Calculated properties

Formula  Symmetry  measured  Functional  Result
Pd₄Ge  P-1  -  r2SCAN, from the Fermi surface  average Drude plasma frequency 5.04 eV
Y₃AlO₆  Cmc2₁  -  r2SCAN0  computed minimum direct band gap 7.39 eV; mass density 5.03 g/cm3; energy above the convex hull of competing phases 18 meV per atom
Bi₃InSe₆  R3m  Bi1.5In0.5Se3 (alloy, R-3m): band gap = 0.6 eV (film, optical)  G0W0 with spin-orbit coupling  computed bandgap 0.4 eV
ScIn₃S₆  I4₁/amd  -  HSE  computed minimum direct band gap 1.90 eV
Sc₂B₃C₂(101) surface  Cmmm  -  r²SCAN  WF 3.3 eV
GaO  Imm2  -  AMSET without the carriers' screening of phonons (r2SCAN's bands fitted to HSE06's, with spin-orbit coupling)  AMSET electron drift mobility at T = 900 K 22 cm²/(V s); peak n-type thermoelectric power factor S²σ at 900 K from AMSET 3.3 μW/(cm K²); AMSET-predicted Seebeck coefficient α at 900 K for 10¹⁹ cm⁻³ electron doping -270 μV K⁻¹; zT_max (n-type, 900 K, assumed κ_lat) 0.24; electron drift mobility along the second-best axis at T = 900 K from AMSET 19 cm²/(V s); polar optical phonon scattering rate of electrons in the pure crystal at 900 K 243.1 per ps
ZnSb₂  I4₁22  -  r2SCAN+rVV10  atomic volume 27 Å^3/atom
TlHfSe₂(0001) surface  R-3m  -  r2SCAN+rVV10  WF 2.7 eV